Computed values

With r²SCAN, we obtain for tetragonal BiCuOS (P4/nmm, No. 129) a mean atomic volume of 16 Å3/atom.

Calculations on tetragonal BaNH (I4mm, No. 107) with r2SCAN+rVV10 yield a mean atomic volume of 17 Å3/atom.

With r²SCAN, we obtain for tetragonal LiIrP (P4/nmm, No. 129) a mean atomic volume of 15 Å3/atom.

With r²SCAN, we obtain for monoclinic NaMn2Cl6 (C2, No. 5) a mean atomic volume of 22 Å3/atom.

Calculations on orthorhombic Tl2Mn3Se4 (C222, No. 21) with r2SCAN+rVV10 yield a mean atomic volume of 25 Å3/atom.

Calculations on Na3CuFe2O6 (C2/m) with r2SCAN+U yield a mean atomic volume of 10 Å3/atom.

Calculations on orthorhombic K2NiO2 (Cmmm, No. 65) (no spin) with r2SCAN+rVV10 yield a mean atomic volume of 15 Å3/atom. Experimentally, K2NiO2 (I4/mmm) has a volume of 20.06 Å³/atom (diffraction).

Calculations on orthorhombic Cs2CuAuO2 (Imm2, No. 44) with HSE06+D3 yield a mean atomic volume of 24 Å3/atom.

With GGA-PBE, we obtain for cubic LiYPtSn (F-43m, No. 216) a mean atomic volume of 19 Å3/atom.

Calculations on D03 FeCo3 with r²SCAN yield a mean atomic volume of 11 Å3/atom.

With r2SCAN+U, we obtain for monoclinic FePO4 a mean atomic volume of 14 Å3/atom. When it is measured, the volume is 13.69 Å³/atom (295 K, diffraction).

With r²SCAN, we obtain for hexagonal LiMoB4 (P6/mmm, No. 191) a mean atomic volume of 9 Å3/atom.